DFT results

r2SCAN+D4 gives ordered Ga0.75Al0.25P0.25As0.75(11-20) surface (space group P3m1) (5.9 Å thick) a VBM depth below vacuum of 5.67 eV.
PBEsol gives CuCo2Sc4(0001) surface (space group R-3m) (14.1 Å thick) a near-Fermi-level density of states (DOS, window half-width ≈ 0.2 eV) of 0.778 states/eV per atom.
optB88-vdW predicts that Ta at the Nb position in A15 IrNb3 (1-in-24 replacement) (remark: doubtful: it includes the strain energy of another functional's geometry) has a substitution energy E_sub of -0.10 eV.
r2SCAN predicts that Al5Ag2 (space group I4/mmm) has an a-axis lattice constant of 2.857 Å and a length of lattice vector c of 27.85 Å.
PET-OMat-S+D3(BJ) (machine-learned potential) predicts that PbIn2HgICl3 (space group Cm) has a bulk modulus B0 of 18 GPa.
PET-MAD-S 1.6 (machine-learned potential) gives ordered In0.5Ga0.5Bi(110) surface (space group I-42d) (9.2 Å thick) a surface energy σ of 0.37 J m⁻².
PET-OMat-S (machine-learned potential) gives Sn6RuCo3Zr6 (space group P-6) a bulk modulus B0 of 112 GPa.
PET-MAD-S 1.6 (machine-learned potential) predicts that Mo at the W position in WNb4C2N3 (space group P-6m2) (1-in-4 replacement) has a substitution energy E_sub of -0.15 eV.
PBEsol gives a neutral Sn-on-Ga antisite in SnGaZr4C2 (space group P-6m2) (32-atom cell, μi = μi(pure element)) a formation energy of -0.46 eV.
r2SCAN-L predicts that the neutral Sb vacancy in Au5SiSb (space group P4/mmm) (28-atom host supercell) has a near-Fermi-level density of states (DOS, window half-width ≈ 0.4 eV) of 0.313 states/eV per atom.
PET-MAD-S 1.6 (machine-learned potential) predicts that AlTiN (space group I-4m2) has an elastic constant C44 of 92.68 GPa, a νH of 0.328, a polycrystalline longitudinal sound velocity of 7.673 km s⁻¹, a transverse acoustic velocity vT in polycrystalline form of 3.885 km s⁻¹ and a Debye temperature from elastic constants of 569.3 K.
PBEsol predicts that HfAu(001) surface (space group P4/nmm) (18.8 Å thick) has a surface energy σ of 2.51 J m⁻².
PBEsol predicts that Sn2Al3RuY3 (space group P-62m) has a near-Fermi-level density of states (DOS, window half-width ≈ 0.2 eV) of 0.399 states/eV per atom, an isotropic shear modulus μ (Hill approximation) of 57.06 GPa, a polycrystalline Young's modulus (Hill) of 140.3 GPa, an elastic constant C11 of 137.6 GPa, an elastic constant C12 of 47.83 GPa and an elastic constant C13 of 62.07 GPa.
r2SCAN gives Si2CGe (space group Fmm2) an E_f of 0.35 eV per atom.
MACE-MPA-0 (machine-learned potential) predicts that Fe at the Rh position (next to 8 Rh and 4 Ru) in Rh5Ru4 (space group I4/mmm) (1-in-15 replacement) has a substitution energy E_sub of 0.16 eV.
PET-OMat-S (machine-learned potential) gives MgHfBi (space group Fmmm) an average volume per atom of 24.9 Å3/atom.
r2SCAN gives Mg at the Ti position in AuTi3C (space group Pm-3m) (1-in-21 replacement) an a-axis lattice constant of 4.167 Å, an average of the 2 shortest interatomic distances from the doping site of 2.121 Å and a change in cell volume per atom of 0.289 %.
r2SCAN gives RbMgBi (space group P4/nmm) (remark: doubtful) an orientationally averaged effective hole mass (harmonic average) of 0.447 m_0.
PBEsol predicts that Ag2K(10-10) surface (space group P63/mmc) (14.9 Å thick) has an E_vac − EF of 2.40 eV.
PBEsol gives InRh2Zr2(100) surface (space group P4/mbm) (3.7 Å thick) a near-Fermi-level density of states (DOS, window half-width ≈ 0.2 eV) of 1.021 states/eV per atom.
HSE06 predicts that Na at the In position in α-copper indium diselenide (1-in-8 replacement) has a calculated widest band gap in the vicinity of the Fermi level of 0.744 eV and a calculated HOMO-LUMO gap of 0.000 eV. Experimentally, undoped CuInSe2 (I-42d) has a band gap of 1.04 eV (298 K).
PBEsol predicts that the neutral Na vacancy (4-fold site) in Na2HOBr (space group P21/m) (30-atom host supercell) (remark: doubtful: the moment doesn't fit the electron count, so bands are partly filled on this k-mesh) has a cell spin magnetic moment of 0.667 μB and a largest local spin magnetic moment μ_spin of 0.106 μB.
HSE06 predicts that the neutral Te vacancy in ordered PbS0.4Se0.2Te0.4 (space group C2/m) (30-atom host supercell) has a calculated widest band gap in the vicinity of the Fermi level of 0.569 eV and a calculated HOMO-LUMO gap of 0.526 eV.
r2SCAN gives hafnium nitride (HfN) (space group P63/mmc) an average volume per atom of 11.5 Å3/atom. As measured, HfN (Fm-3m) has a volume of 11.53 Å³/atom (diffraction).
PBEsol predicts that Nb at the Mo position in MoRb2O2S2 (space group C2/c) (1-in-4 replacement) has a substitution energy E_sub of -0.05 eV.
r2SCAN predicts that Mo3Nb2(100) surface (space group C2/m) (6.5 Å thick) has a surface energy σ of 2.98 J m⁻².
LDA+SOC gives Bi substituting for Sn in CrRh2Sn (space group I4/mmm) (1 in 8) a near-Fermi-level density of states (DOS, window half-width ≈ 0.4 eV) of 0.618 states/eV per atom, a cell spin magnetic moment of 0.162 μB, a largest local spin magnetic moment μ_spin of 2.604 μB and a max. abs. orbital moment on a single atom of 0.004 μB.
PBEsol predicts that Cu at the Mn position in Ga5Mn2 (space group P4/mbm) (1-in-12 replacement) has a substitution energy E_sub of 0.72 eV.
SOGGA predicts that Sn at the Ga position in GeGa2O4 (space group Ama2) (1-in-12 replacement) (remark: doubtful: it includes the strain energy of another functional's geometry) has a substitution energy E_sub of 2.24 eV.
r2SCAN+D3(BJ)-ATM predicts that V5Ba5O14 (space group P-3m1) has an E_f of -3.00 eV per atom.
r2SCAN-L predicts that the (110) surface of PaO2 (space group Fm-3m) (9.5 Å film) has a near-Fermi-level density of states (DOS, window half-width ≈ 0.2 eV) of 1.293 states/eV per atom.
r2SCAN predicts that a (111)-cut slab of platinum (Pt) (thickness ~9 Å, Ni replacing the outermost Pt atoms) has a near-Fermi-level density of states (DOS, window half-width ≈ 0.2 eV) of 0.789 states/eV per atom, a spin polarization P close to the Fermi level of -49.39 % and a largest local spin magnetic moment μ_spin of 1.014 μB.